Computed values

| formula | space group | system | method | remark | result | lab value |
|---|---|---|---|---|---|---|
| Rb3Se6Si2Tl | P1, No. 1 | - | hybrid DFT (HSE06) | - | theoretical E_g 3.0 eV | - |
| intermetallic IrNiCu | P3m1, No. 156 | on the lattice of CoNiCu | WC | - | electronic density of states near the Fermi level (within about 0.2 eV) 1.122 states/eV per atom; mean Fermi speed 2.954 10⁵ m/s; spin polarization near the Fermi level -11.13 %; maximum local spin moment 0.355 Bohr magnetons | - |
| Sr3OS2 | P-3m1 | - | DFT (PBEsol) | - | bulk modulus B_0 61 GPa | - |
| AgSe4SiTl | I-4, No. 82 | - | RS-DDH | - | theoretical smallest valence-to-conduction band gap at the same k-point 1.297 eV | - |
| intermetallic Ti2AgCuAl2 | P-6m2, No. 187 | - | r2SCAN+SOC | - | cell volume per atom 16 Å3/atom | - |
| CaRu2Zn2B | P4/mmm | - | PET-OMat-S (machine-learned potential) | - | cell volume per atom 16 Å3/atom | - |
| Hf3TiZn4 | Im-3m | - | DFT-LDA | - | theoretical E_g 0.0 eV | - |
| Ag2BeGeS4 | I-4, No. 82 | - | PET-MAD-S 1.6 (machine-learned potential) | - | ΔH_f -0.6 eV atom⁻¹ | - |
| FeCuN | P4/nmm | - | DFT (r2SCAN) | without LO-TO splitting | highest optical phonon frequency at Γ 535 cm⁻¹ | - |
| BiO8Sb3 | C2, No. 5 | +1% biaxial strain in the (001) plane | PET-OMAD-S (machine-learned potential) | - | cell volume per atom 13 Å3/atom | - |
| Al4AsB2Sb5 | P3m1, No. 156 | - | PET-OMAD-S (machine-learned potential) | - | cell volume per atom 24 Å3/atom | - |
| trigonal Se | P3121, No. 152 | at 6 GPa | HSE06+D3(BJ) | - | theoretical E_g 0.8 eV | Se (hexagonal (grey, metallic), P3121) at ambient pressure: band gap = 1.79 eV (300 K) |
| intermetallic Ti3Sn | Pm-3m, No. 221 | - | DFT (r2SCAN) | - | a 4.155 Å; D_calc 6.074 g cm⁻³; average nearest-neighbour interatomic distance 2.938 Å; average distance between Ti and its 12 nearest neighbours 2.938 Å | Ti3Sn (P63/mmc): density = 6 g/cm³ |
| Ag2SSe3SiZn | P1, No. 1 | - | hybrid DFT (HSE06) | - | theoretical E_g 2.2 eV | - |
| Br3Cl2In2Tl3 | Cm, No. 8 | - | DFT (r2SCAN) | - | cell volume per atom 35 Å3/atom | - |
| intermetallic MoNiAl2 | Fm-3m, No. 225 | - | MACE-MPA-0 (machine-learned potential) | - | frequency of the lowest Γ-point optical mode (negative values denote imaginary frequencies) 154.4 cm⁻¹ | - |
| intermetallic NbRh2Al3 | P4/mmm, No. 123 | +2% biaxial strain in the (001) plane, other dimensions held | hybrid DFT (HSE06) | - | theoretical E_g 0.0 eV | - |
| S4Se2Sn2Zr | P3m1, No. 156 | - | rVV10 | without LO-TO splitting | highest optical phonon frequency at Γ 321 cm⁻¹ | - |
| Al4AsGa2N5 | Cm, No. 8 | - | DFT (r2SCAN) | - | ΔH_f -0.9 eV atom⁻¹ | - |
| BrCs5F4 | C2/m, No. 12 | - | hybrid DFT (HSE06) | - | ΔH_f -2.5 eV atom⁻¹ | - |
| hcp Cd | - | at 1.5 GPa | DFT (r2SCAN) | doubtful: two programs disagree under PBEsol; without LO-TO splitting | highest optical phonon frequency at Γ 94 cm⁻¹ | - |
| Mg2Cd3S5 (magnesium cadmium sulfide) | Imm2, No. 44 | -1% biaxial strain in the (100) plane | DFT (PBEsol) | - | cell volume per atom 24 Å3/atom | - |
| Ba3W2O9 (barium tungsten oxide) | R-3m, No. 166 | - | hybrid DFT (HSE06) | - | cell volume per atom 14 Å3/atom | Ba3W2O9 (R-3c): volume = 14.77 Å³/atom (diffraction) |
| intermetallic NbCo3Al2 | P4/mmm, No. 123 | at 10 GPa | SevenNet-0 (machine-learned potential) | - | frequency of the lowest Γ-point optical mode (negative values denote imaginary frequencies) 92.66 cm⁻¹ | - |